According to PBEsol, Rb2SrSe2O8 (space group R-3m) has a Hill shear modulus of 17.16 GPa, an E_Hill of 44.78 GPa, a c11 of 60.67 GPa, a c12 of 33.71 GPa, a c13 of 22.03 GPa and a c33 of 67.89 GPa.
At the LDA level, tetragonal MgAgZn (space group I4mm) shows a density of electronic states g(E) within roughly 0.2 eV on either side of the Fermi level of 0.247 states/eV per atom and an average electron speed at the Fermi level of 11.50 10⁵ m/s.
According to HSE06+D3(BJ), trigonal BTe (space group P-3m1) has a calculated E_g (direct) of 3.371 eV.
According to MACE-MPA-0 (machine-learned potential), Ba3Zr2PbO9 (space group P-3m1) has a formation energy from the elements of -2.87 eV atom⁻¹.
According to HSE06+D3(BJ), monoclinic N (space group C2/c) (uniaxial [001] strain of +2%, laterally clamped) has a calculated electronic band gap of 9.59 eV. In the lab, N2 (Pa-3) shows an optical gap of 8.5 eV (film, 6 K, VUV absorption).
At the RPA@r2SCAN level, trigonal MgPd3Ag2 (space group P-3m1) shows a formation energy from the elements of -0.34 eV atom⁻¹.
According to PBEsol, monoclinic GaAl3N3As (space group Cm) has a min. optical phonon freq. at Γ (imag. as negative) of 100.2 cm-1.
At the PET-OMat-S (machine-learned potential) level, monoclinic ZnSnS2 (space group C2/m) shows a Hill shear modulus of 18.46 GPa, an E_Hill of 48.66 GPa, a Poisson's ratio (Voigt–Reuss–Hill average) of 0.318, a polycrystalline longitudinal sound velocity of 3.770 km s⁻¹, a transverse elastic wave velocity in the polycrystal of 1.946 km s⁻¹ and a Debye temperature from elastic constants of 234.6 K.
According to r2SCAN, orthorhombic GaAl3N3P (space group Amm2) has a min. optical phonon freq. at Γ (imag. as negative) of 116.3 cm-1.
According to HISS, tetragonal SbSO (space group I4/mmm) (uniaxial [110] strain of +2%, laterally clamped) has a min. optical phonon freq. at Γ (imag. as negative) of -160.9 cm-1.
According to HSE06, tetragonal K2MgGeSe4 (space group I-42m) (under biaxial strain of +1.2% in the (110) plane) has a calculated E_g (direct) of 2.988 eV.
According to r2SCAN+rVV10, triclinic ordered Mg0.5Zn0.5Se0.5S0.5 (space group P1) has a volume of 22.0 A^3/atom.